| Crystal | Symmetry | Method | Remark | Result | observed |
|---|---|---|---|---|---|
| orthorhombic Mo$_2$IrB$_2$ | Pnnm, #58 | DFT-r2SCAN | - | G 156 GPa; elastic modulus 404 GPa | - |
| SmNiC2 | Amm2 | DFT-r2SCAN | 4f moments left out | total magnetic moment per atom 0.00 Bohr magnetons per atom | saturation moment per atom 0.08 μB (orthorhombic Amm2, single crystal, single-crystal magnetisation) |